We ran PBEsol on BeFH (I2_12_12_1, No. 24) (-2% biaxial strain parallel to (100)) and found that its atomic volume is 10.1 A^3/atom.
We ran OFR2 on TiNi2Sn (Fm-3m) and found that its atomic volume is 13.8 A^3/atom. As measured, it has a volume of 14.11 Å³/atom (diffraction).
We ran PBEsol on LiTiIrSi (F-43m) and found that its atomic volume is 13.0 A^3/atom.
When F8SrY2 (C2/m, No. 12) is calculated with vdW-DF-cx, the atomic volume is 13.2 A^3/atom.
We ran r2SCAN+D3(BJ)-ATM on Mg2Zn6Zr (P6/mmm, No. 191) and found that its atomic volume is 16.4 A^3/atom.
We ran HSE06 on AlCuMg4 (I422, No. 97) and found that its atomic volume is 19.7 A^3/atom.
When C40 CrSi2 (P6222) (+1.5% uniaxial strain along [11-20]) is calculated with PBEsol, the atomic volume is 11.7 A^3/atom. Measurements on unstrained CrSi2 (P6422) find a volume of 12.02 Å³/atom (diffraction).
We ran PET-MAD-S 1.6 (machine-learned potential) on Br6CdNa2Sn (R3, No. 146) and found that its atomic volume is 30.8 A^3/atom.
When MgPb2SnTe4 (P2/m) is calculated with LDA, the atomic volume is 30.6 A^3/atom.
We ran LDA on Al2BP2As (P3m1) (+0.5% biaxial strain in the (0001) plane) and found that its atomic volume is 18.1 A^3/atom.
When AgCuAl2S4 (I-42m) is calculated with LDA, the atomic volume is 18.8 A^3/atom.
We ran r²SCAN on SeV (P-6m2, No. 187) and found that its atomic volume is 15.4 A^3/atom. As measured, SeV (P63/mmc) has a volume of 16.59 Å³/atom (diffraction).
We ran PET-OMat-S (machine-learned potential) on Zr2Ag (Immm) and found that its atomic volume is 21.5 A^3/atom. In experiments on Zr2Ag (I4/mmm), the volume is 21.08 Å³/atom (diffraction).
When LaInTe2 (R3m) (-1% uniaxial strain along [11-20]) is calculated with vdW-DF, the atomic volume is 41.3 A^3/atom.
We ran HSE06 on BaCa2As2 (P-3m1) and found that its atomic volume is 33.0 A^3/atom.
We ran PET-OMAD-S (machine-learned potential) on MoPdTi (P4/nmm, No. 129) and found that its atomic volume is 15.1 A^3/atom.
When Al3GaO4 (P1, No. 1) is calculated with r²SCAN, the atomic volume is 14.8 A^3/atom.
When wurtzite BP (P6_3mc, No. 186) (-1% biaxial strain parallel to (0001)) is calculated with LDA, the atomic volume is 11.1 A^3/atom. Measurements on unstrained BP (F-43m) find a volume of 11.77 Å³/atom (diffraction).
We ran r2SCAN+D3(BJ) on ScBrI2 (C2/m) and found that its atomic volume is 35.2 A^3/atom.
When AgAuCuTe4V (P222, No. 16) is calculated with HISS, the atomic volume is 30.6 A^3/atom.
When BaAg2TiF8 (P2/m) (+1.5% biaxial strain in the (100) plane) is calculated with r2SCAN+rVV10, the atomic volume is 15.5 A^3/atom.
When ferroelectric LiNbO3 (ε_[0001] = +1.2%, uniaxial) is calculated with optPBE-vdW, the atomic volume is 10.9 A^3/atom. Experiment gives unstrained LiNbO3 (R3c) a volume of 10.55 Å³/atom (diffraction).
We ran optPBE-vdW on AlGa2P3 (Cmc2_1, No. 36) and found that its atomic volume is 21.0 A^3/atom.
We ran PET-OMAD-S (machine-learned potential) on Ag3I4Li (I-42m, No. 121) (+1% biaxial strain parallel to (001)) and found that its atomic volume is 33.4 A^3/atom.